Simulation summary

Experimentally, BeSiN2 (Pna21) has a = 4.977, b = 5.747, c = 4.674 Å (diffraction, on the paper's own axes). When orthorhombic BeSiN₂ is calculated with hybrid DFT (HSE06), the lattice constant a is 4.963 Å, the lattice constant b is 5.729 Å and the lattice constant c is 4.660 Å. When rhombohedral La₂PtSe (11-20) (space group No. 166) (12.4 Å film) is calculated with BEEF-vdW, the work function is 3.10 eV. When orthorhombic HfZr₃Bi₄ (space group No. 59) is calculated with DFT (r2SCAN), the density of states within about 0.4 eV of the Fermi level is 0.546 states/eV per atom. When Si(Ga) in tetragonal Y₅Cu₄Ga (space group No. 123) (1 in 4) is calculated with DFT (LDA), the density of states within about 0.4 eV of the Fermi level is 0.775 states/eV per atom. We ran vdW-DF3-opt1 on tetragonal RhAu₈ (100) (space group No. 139) (8.6 Å film) (remark: doubtful) and found that its density of states within about 0.2 eV of the Fermi level is 0.475 states/eV per atom. We ran hybrid DFT (HSE06) on anticotunnite Mg₂Si (010) (6.3 Å film) (remark: doubtful: it includes the strain energy of another functional's geometry) and found that its surface energy is 1.01 J/m2. When an atomically thin sheet of trigonal Al₂Se₃ (space group No. 156) (1 layer) is calculated with r2SCAN+D3(BJ) (remark: doubtful), the electron affinity is 5.02 eV. We ran DFT (r2SCAN) on monoclinic La₄N₂O₃ (space group No. 12) (remark: doubtful) and found that its hole mass (harmonic mean over directions) is 1.360 m_e.